Calculated properties

Formula, Space group, Case, measured, Theory, Remark, Result
TiPtAl, P6_3/mmc, "neutral titanium vacancy, supercell of 36 atoms", -, WC, -, DOS within ~0.4 eV of EF 0.742 states/eV per atom
tungsten hemicarbide (W2C), Pbcn, "tungsten-site molybdenum, 1-in-16 replacement", -, r²SCAN, -, unit-cell parameter a 4.722 Å; length of lattice vector b 6.075 Å; unit-cell parameter c 5.203 Å; mean dopant-site bond length (CN = 3) 2.115 Å; relative change in mean atomic volume -0.016 %
TaW4Mo4, I4/mmm, "(100)-oriented surface, film 4.7 angstroms in thickness", -, r²SCAN, -, DOS within ~0.2 eV of EF 1.784 states/eV per atom
MgCd5S4Te2, Cm, "cadmium-site copper (site 3 of 5), 1-in-15 replacement", -, r²SCAN, -, unit-cell parameter a 15.89 Å; length of lattice vector b 4.206 Å; unit-cell parameter c 10.21 Å; mean dopant-site bond length (CN = 4) 2.451 Å; relative change in mean atomic volume -1.948 %
Mg3Pt2Sn2, P6_3/mmc, "magnesium-site copper (11-fold site), 1-in-18 replacement", -, r²SCAN, -, unit-cell parameter a 4.462 Å; unit-cell parameter c 16.11 Å; mean dopant-site bond length (CN = 11) 2.839 Å; relative change in mean atomic volume -1.112 %
CaMg2Cu4, I4/mmm, "(100)-oriented surface, film 16.4 angstroms in thickness", -, PBEsol, -, surface energy σ 1.3 J m⁻²
As9SeS5, Cm, -, -, vdW-DF-C09, -, DOS within ~0.4 eV of EF 0.397 states/eV per atom
YIrZn4, F-43m, "neutral antisite iridium on the yttrium sublattice, supercell size: 24 atoms, reference: pure elements", -, PBEsol, doubtful, energy of formation 3.7 eV
Nb2Ru3Al, P4/mmm, "(110)-oriented surface, film 8.7 angstroms in thickness", -, vdW-DF, doubtful, DOS within ~0.2 eV of EF 0.534 states/eV per atom
CeAl2Ge2, P-3m1, -, -, BEEF-vdW, -, magnetic moment per atom 0.2 μB per atom
InAsF6, R-3, "(11-20)-oriented surface, film 7.6 angstroms in thickness", -, r2SCAN+SOC, doubtful: it includes the strain energy of another functional's geometry, surface energy σ 0.1 J m⁻²
Ge7SSe5Te, Cm, -, -, HSEsol, -, calculated largest spacing between adjacent energy levels near the Fermi level 0.421 eV; calculated energy gap between occupied and unoccupied states 0.421 eV
Ga2SSe2, I4_1md, -, -, HSE06, -, calculated largest spacing between adjacent energy levels near the Fermi level 2.763 eV; calculated energy gap between occupied and unoccupied states 2.763 eV
InGa5Se5S, Cm, -, -, LDA, -, average electron effective mass 0.11 m_e
Mg3Y3Cu2Ga, P31m, "neutral antisite gallium on the yttrium sublattice, supercell of 27 atoms", -, LDA, -, DOS within ~0.4 eV of EF 0.687 states/eV per atom
Sc2HfIn, P4/mmm, -, -, PET-OMat-S (machine-learned potential), without LO-TO splitting, maximum zone-center phonon frequency (no LO-TO splitting) 196 cm-1
Ti3Ir, Immm, "(010)-oriented surface, film 8.8 angstroms in thickness", -, LDA, doubtful: it includes the strain energy of another functional's geometry, surface energy σ 2.6 J m⁻²
Ta3Mo, P2_1/m, "(010)-oriented surface, film 6.9 angstroms in thickness", -, r²SCAN, -, DOS within ~0.2 eV of EF 0.963 states/eV per atom
Mo2VReTe8, Imm2, "neutral tellurium vacancy (site 4 of 4), supercell of 24 atoms", -, PBEsol, -, highest spin moment of any atom 0.000 μ_B
calcium wolframate (CaWO4), I4_1/a, "calcium-site yttrium, doped with 25% yttrium", -, optB88-vdW, -, total spin magnetic moment of the cell 1 μ_B; highest spin moment of any atom 0.282 μ_B
CoPtNi3, I4mm, -, -, PBEsol, -, magnetic moment per atom 0.8 μB per atom
Sc6Ru5Co, Immm, "(001)-oriented surface, film 6.7 angstroms in thickness", -, PBEsol, -, DOS within ~0.2 eV of EF 1.177 states/eV per atom
ScTe3, Cmcm, "2D sheet, 2-layer", -, N12-SX, -, calculated bandgap 0.0 eV
rutile tin(IV) oxide, P4_2/mnm, "(101)-oriented surface, film 10.7 angstroms in thickness", "SnO2 (rutile, P42/mnm): ionisation energy 8.5 eV", PBEsol, -, ionization energy 7.3 eV
Hf4AuGaN2, P-6m2, -, -, HSE06, -, DOS within ~0.2 eV of EF 0.260 states/eV per atom
Ag4SbAs3Se4, Pm, -, -, LDA, -, DOS within ~0.4 eV of EF 0.131 states/eV per atom
Zr3Nb2MoN6, P-6m2, -, -, r²SCAN, -, unit-cell parameter a 3.041 Å; unit-cell parameter c 16.74 Å
Ca5Sb3, P6_3/mcm, "antimony-site lead, 1-in-12 replacement", -, PBEsol, -, substitution energy E_sub 1.1 eV
MgCdSSe, P3m1, "sulfur-site antimony (site 3 of 3), 1-in-9 replacement", -, optB88-vdW, -, total spin magnetic moment of the cell 1 μ_B; highest spin moment of any atom 0.510 μ_B
SrCa2PbTe4, P2/m, "I substituting for Te (next to 3 Ca, 1 Pb and 2 Sr), 1 in 16", -, HSE06, -, calculated largest spacing between adjacent energy levels near the Fermi level 2.616 eV; calculated energy gap between occupied and unoccupied states 0.000 eV
TaV2, P63/mmc, -, TaV2 (Fd-3m): volume 15.29 Å³/atom (diffraction), PBEsol, -, mean atomic volume 15 Å^3/atom
Ta10Ga6N, P-31m, "gallium-site cadmium, 1-in-12 replacement", -, r2SCAN+SOC, "doubtful: the average over energy may be far from the value at the Fermi level itself, and can even change the other way", DOS within ~0.4 eV of EF 0.404 states/eV per atom